Simulation summary

zinc oxide (P4/mmm, tetragonal), -2.4% (001) biaxial strain by rVV10 → atomic volume 13.7 Å³ per atom; vs observed: unstrained ZnO (P63mc): volume 11.90 Å³/atom (298 K, diffraction)
W2TeO9 (Cmmm), +1.5% shear strain between [001] and [010] by PET-OMAD-S (machine-learned potential) → E$_{strained}$ − E$_{unstrained}$ 0.598 meV atom⁻¹, shear stress σ$_s$ 0.826 GPa